First-principles data

When RhTi4S8 (C2/m) is calculated with r²SCAN, the V/N is 18 A^3/atom.

When K<sub>3</sub>O<sub>5</sub>Ru (No. 152) is calculated with r²SCAN, the V/N is 17 A^3/atom.

We ran r²SCAN on AsCuZr<sub>2</sub> (No. 11) and found that its V/N is 18 A^3/atom.

We ran r²SCAN on F<sub>12</sub>Pb<sub>4</sub>Rb<sub>3</sub> (No. 204) and found that its V/N is 21 A^3/atom.

We ran r²SCAN on HfTi3As2 (I4mm) and found that its V/N is 17 A^3/atom.

When AgIn<sub>5</sub> (No. 65) is calculated with r²SCAN, the V/N is 24 A^3/atom.

We ran r²SCAN on Cu<sub>3</sub>Y<sub>2</sub>Zn<sub>5</sub> (No. 115) and found that its V/N is 17 A^3/atom.

We ran r²SCAN on B<sub>2</sub>Os<sub>2</sub>Pr (No. 70) and found that its V/N is 15 A^3/atom.

We ran r2SCAN+rVV10 on Li<sub>2</sub>PbTe<sub>4</sub>Th (No. 10) and found that its V/N is 31 A^3/atom.

When CdH<sub>2</sub>O<sub>2</sub> (No. 8) is calculated with r²SCAN, the V/N is 10 A^3/atom. Experimentally, CdH2O2 (Cm) has a volume of 9.85 Å³/atom (diffraction).

When ScZr2Ni2 (P4/mbm) is calculated with r²SCAN, the V/N is 18 A^3/atom.

When HfNa<sub>2</sub>Te<sub>3</sub> (No. 12) is calculated with r2SCAN+rVV10, the V/N is 29 A^3/atom.

We ran r²SCAN on ScWB3 (Cmcm) and found that its V/N is 10 A^3/atom.

We ran r²SCAN on F<sub>8</sub>HgSrZn<sub>2</sub> (No. 82) and found that its V/N is 14 A^3/atom.

We ran r²SCAN on Nb<sub>2</sub>NiRuSn<sub>2</sub> (No. 122) and found that its V/N is 19 A^3/atom.

We ran r²SCAN on Rb2AgBiF6 (P21/c) and found that its V/N is 19 A^3/atom.

When MgFeAl4 (Pmma) is calculated with r²SCAN, the V/N is 16 A^3/atom.

We ran r2SCAN+rVV10 on Lu4CoCl5 (C2/m) and found that its V/N is 24 A^3/atom.

We ran r²SCAN on La<sub>3</sub>Rh<sub>2</sub>Zn (No. 123) and found that its V/N is 24 A^3/atom.

When AlCaNpO<sub>6</sub> (No. 163) is calculated with r²SCAN, the V/N is 13 A^3/atom.

We ran r²SCAN on CrMg<sub>2</sub>Pd<sub>9</sub> (No. 123) and found that its V/N is 15 A^3/atom.

When Na2AsH (I4mm) is calculated with r²SCAN, the V/N is 22 A^3/atom.

We ran r2SCAN+U+rVV10 on C<sub>4</sub>H<sub>9</sub>Li<sub>2</sub>MoNO<sub>9</sub> (No. 12) and found that its V/N is 9 A^3/atom.

When As<sub>4</sub>CuLa<sub>2</sub>Pd<sub>3</sub> (No. 115) is calculated with r²SCAN, the V/N is 19 A^3/atom.

We ran r²SCAN on PuNi3-type Ir<sub>3</sub>Y and found that its V/N is 18 A^3/atom.

We ran r²SCAN on Fe2Pt4Cu3 (C2/m) and found that its V/N is 13 A^3/atom.

We ran r²SCAN on Ag<sub>2</sub>Ba<sub>3</sub>Sr<sub>4</sub> (No. 12) and found that its V/N is 50 A^3/atom.

We ran r²SCAN on Ba2AmIrO6 (Fm-3m) and found that its V/N is 15 A^3/atom.

We ran r²SCAN on LaScZn<sub>4</sub> (No. 191) and found that its V/N is 20 A^3/atom.

When Cs<sub>3</sub>F<sub>4</sub>K (No. 65) is calculated with r²SCAN, the V/N is 25 A^3/atom.

We ran r²SCAN on La2Au3InAl4 (P-4m2) and found that its V/N is 21 A^3/atom.

When CrO<sub>7</sub>P<sub>2</sub> (No. 15) is calculated with r2SCAN+U, the V/N is 11 A^3/atom.